Calculated properties

tetragonal CsP2RbSr2 in #99, constrained to the CsRbSr2As2 lattice | PBEsol+D3 | computed bandgap 0.87 eV
B1 ClRb | DFT-HSE06 | computed bandgap 6.17 eV; vs observed: band gap = 8.2 eV (NaCl type)
trigonal Ba2Hf3O9Sr in #164 | AM05 | computed bandgap 3.67 eV
hexagonal GaPtSc in #194 | DFT-HSE06 | computed bandgap 0.00 eV
rhombohedral In3Te4 in #166, uniaxially strained by +1.5% along [1-100], zero transverse strain | HSE06+D3(BJ) | computed bandgap 0.00 eV
orthorhombic AlBY in #63, constrained to the YAlC lattice | DFT-r2SCAN | computed bandgap 0.00 eV
monoclinic PbSn2Ta9 in #12, -3.6% isotropic strain within the (100) plane | DFT-r2SCAN | computed bandgap 0.00 eV
monoclinic AuClIK in #8 | MS-B86bl | computed bandgap 3.59 eV
rhombohedral S3Se2TeZr3 in #146 | HSE06+D3(BJ) | computed bandgap 0.73 eV
monoclinic AgKPRb in #11 | N12 | computed bandgap 1.29 eV
orthorhombic CaCu2NSi2 in #69 | DFT-HSE06 | computed bandgap 0.00 eV
InAl2P3 in Immm | WC | computed bandgap 0.00 eV
hexagonal BiFTe in #186, +1% isotropic strain within the (0001) plane | PBE0-1/3+SOC | computed bandgap 2.09 eV
monoclinic AlO6ScY2 in #12, constrained to the ScIn2AlO6 lattice | SG4 | computed bandgap 4.14 eV
Ag3SbTe4 in C2/m | DFT-HSE06 | computed bandgap 0.00 eV
trigonal Ba2H2S in #164, pressure: 8 GPa | HISS | computed bandgap 3.38 eV
orthorhombic GaO in #44 | revPBE0 | computed bandgap 3.57 eV
tetragonal AgWZr in #129 | SG4 | computed bandgap 0.00 eV
hexagonal AgHfIn in #194, constrained to the HfPdIn lattice | r²SCAN-L | computed bandgap 0.00 eV
CsNaMoCl6 in P312, +2.4% biaxial strain in the (0001) plane, other dimensions held | DFT-HSE06 | computed bandgap 1.55 eV
monoclinic As6Ge3MgZn2 in #5 | optB86b-vdW | computed bandgap 0.00 eV
wurtzite SeZn, strained +5.4% in shear between [11-20] and [1-100] | DFT-r2SCAN | computed bandgap 1.78 eV; vs observed: unstrained SeZn (wurtzite, P63mc): band gap = 2.8 eV (0 K, direct)
orthorhombic LaGaO3 in Pnma, +3% shear strain between [001] and [010] | DFT-HSE06 | computed bandgap 5.41 eV; vs observed: unstrained LaGaO3 (Pnma): band gap = 4.4 eV
orthorhombic AgPbRhS4 in #74 | GW (G₀W₀@r²SCAN) | computed bandgap 0.60 eV